RuCoNiAl$_3$ in P4mm, under biaxial strain of +2% in the (001) plane, other dimensions fixed | HSE12 | calculated bandgap energy: 0.00 eV
InAl4As3P2 in Imm2 | DFT-HSE06 | calculated bandgap energy: 1.91 eV
Mg8Cu2AlZn in P422 | DFT-HSE06 | calculated bandgap energy: 0.00 eV
Ca$_2$AlTaO$_6$ in Fm$\bar{3}$m | HISS+SOC | calculated bandgap energy: 5.95 eV
NiSiO3 in R-3, -2.25% uniaxial strain along [0001] | PBEsol+U | calculated bandgap energy: 3.81 eV
Sn$_3$CSi$_6$ in Cm | DFT-HSE06 | calculated bandgap energy: 0.43 eV
La$_2$O$_3$ in P$\bar{3}$m1, at 8 gigapascals | GW (G₀W₀@HSE06) | calculated bandgap energy: 5.69 eV [observed: La2O3 (P-3m1) at ambient pressure: band gap 6.0 eV]
zincblende InP | DFT-HSE06 | calculated bandgap energy: 1.41 eV [observed: band gap 1.42 eV (Varshni fit to 0 K)]
ordered AlP$_{0.25}$As$_{0.75}$ in R3m, at 4 gigapascals | DFT-HSE06 | calculated bandgap energy: 1.99 eV
MgNi in P4/mmm | PBEsol+DMFT | calculated bandgap energy: 0.00 eV
Li2LuO6Br in R-3, at 8 GPa | DFT-HSE06 | calculated bandgap energy: 3.67 eV
Sr$_2$Rh$_3$Sn in R$\bar{3}$m | r2SCAN+D3(BJ)-ATM+SOC | calculated bandgap energy: 0.00 eV